InN5Sc3Y (space group Cm, monoclinic), under biaxial strain of -1% in the (010) plane by PBEsol -> mean electron mass 0.39 electron masses
MgO4Sn3 (space group P4mm, tetragonal) by LDA -> mean electron mass 0.47 electron masses
LaZn2Si2 (space group Imm2) by PET-MAD-S 1.6 (machine-learned potential) (remark: without LO-TO splitting) -> top optical phonon 312 cm⁻¹
MoSe4Ti (space group P-6m2, hexagonal), ε_[0001] = +1.5%, uniaxial by optB86b-vdW -> density of states within about 0.2 eV of the Fermi level 0.222 states/eV per atom
Ge5Pb4Sn (space group I-4, tetragonal) by PET-OMAD-S (machine-learned potential) -> energy of formation 0.22 eV per atom
O6SnSr2Ti (space group Amm2, orthorhombic) by LDA -> density 5.890 g/cm³, mean distance to the nearest neighbour 2.079 Å, lattice constant a 7.863 Å, lattice constant b 5.597 Å, lattice constant c 5.609 Å, mean distance from the Sn site to its 6 nearest neighbours 2.000 Å
zirconium nitride (ZrN) (space group P6_3/mmc, hexagonal), starting from the P63/mmc structure by PET-OMAD-S (machine-learned potential) -> energy of formation -1.94 eV per atom [observed: ZrN (fcc metal lattice, Fm-3m): formation enthalpy -365.3 kJ/mol (298 K)]
silica (SiO2) (space group Cc, monoclinic), ε_[010] = +3%, uniaxial by PET-OMat-S (machine-learned potential) -> energy relative to the unstrained cell 1.473 meV/atom, uniaxial stress, positive in tension 1.097 GPa
Ag2Sr (space group Fd-3m, cubic), in the unit cell of NaAg2 by vdW-DF-cx -> density of states within about 0.2 eV of the Fermi level 0.668 states/eV per atom
PbCdTe2 (space group P3m1) by WC -> computed smallest direct gap 1.223 eV
AlCu (space group P-6m2, hexagonal) by PBEsol+D3(BJ)-ATM -> density of states within about 0.2 eV of the Fermi level 0.228 states/eV per atom
Co3PtS2Si (space group R-3m, rhombohedral), at 15 gigapascals by PBEsol -> lattice constant a 4.770 Å, lattice constant c 12.81 Å, density 9.161 g/cm³, mean distance to the nearest neighbour 2.229 Å, shortest distance from Co to its first shell of neighbours 2.136 Å, longest distance from Co to its first shell of neighbours 2.136 Å
Cd4S3Se (space group P3m1, trigonal) by PBE+D3(BJ) -> energy of formation -0.69 eV per atom
Zn6SSe3Te2 (space group P3m1), at 4.5 GPa by HSE06@PBE -> computed smallest direct gap 1.307 eV
Cd4S2SeTe (space group Cmmm, orthorhombic) by PBEsol -> density 6.758 g/cm³, mean distance to the nearest neighbour 2.778 Å, lattice constant a 7.971 Å, lattice constant b 11.26 Å, lattice constant c 3.946 Å, mean distance from the Cd site to its 6 nearest neighbours 2.808 Å
AlAs4In6Sb3 (space group Imm2, orthorhombic), under biaxial strain of -0.5% in the (001) plane by LDA -> volume 29.2 Å³ per atom
BeCd2ZnSe4 (space group Pm) by PBE -> computed smallest direct gap 0.945 eV
Se4TiZr (space group R-3m, rhombohedral) by LDA -> density of states within about 0.2 eV of the Fermi level 0.543 states/eV per atom
As2In3P (space group P6_3mc, hexagonal) by PBEsol -> density 5.335 g/cm³, mean distance to the nearest neighbour 2.590 Å, lattice constant a 4.244 Å, lattice constant c 20.96 Å, mean distance from the In site to its 4 nearest neighbours 2.606 Å
Hg3SeTe2 (space group P-3m1), on the lattice of Pb3SeTe2 by r2SCAN (remark: doubtful) -> density of states within about 0.2 eV of the Fermi level 0.618 states/eV per atom
HfO8Ti2Zr (space group Pm, monoclinic) by RPBE (remark: doubtful: it includes the strain energy of another functional's geometry) -> energy of formation -3.06 eV per atom
MoTe4Ti, two-dimensional crystal by PBE -> energy of formation -0.36 eV per atom
α-lithium gallate, uniaxially strained by +2.4% along [11-20], zero transverse strain by PBEsol -> lowest optical phonon at the zone centre (negative if imaginary) 188.4 cm⁻¹, mean electronic relative permittivity 3.776, long-wavelength refractive index (mean over directions) 1.943 [observed: unstrained LiGaO2 (Pna21): electronic permittivity 3.05 (along a), refractive index 1.7768 (single crystal, at 500 nm, middle principal value)]
Ga3AlN4 (space group Amm2), +1% uniaxial strain along [010] by PBEsol -> mean electron mass 0.19 electron masses
Cu3Fe5 (space group I4/mmm, tetragonal) by LDA -> density of states within about 0.2 eV of the Fermi level 0.826 states/eV per atom, spin polarisation near the Fermi level -57.75 %, largest spin moment on one atom 2.679 μB
H8NbSb (space group C2/m, monoclinic) by PBE+D3(BJ) -> density of states within about 0.2 eV of the Fermi level 0.204 states/eV per atom
GaO4SrY (space group I4mm, tetragonal), at 4 gigapascals by PBE -> hole mass (harmonic mean over directions) 1.691 m_e
GeS4Sn3 (space group Cm, monoclinic), at 2 gigapascals by rev-vdW-DF2 -> lattice constant a 5.704 Å, lattice constant b 5.654 Å, lattice constant c 11.62 Å, density 5.050 g/cm³, mean distance to the nearest neighbour 2.568 Å, mean distance from the S site to its first shell of neighbours 2.701 Å
spinel silicon nitride by r2SCAN (remark: doubtful: it includes the strain energy of another functional's geometry) -> energy of formation -1.16 eV per atom [observed: formation enthalpy -776 kJ/mol (powder, oxide melt drop solution calorimetry)]
Al2O6ScY (space group P-3m1, trigonal) by SevenNet-0 (machine-learned potential) -> bulk modulus 181 GPa
Al6P2As3Sb (space group Cm), -0.8% uniaxial strain along [001] by HSE06 -> computed smallest direct gap 2.037 eV
β-GaSe (space group P63/mmc) by HSE06@PBE -> computed band gap 1.55 eV [observed: band gap 1.98 eV (295 K, optical absorption)]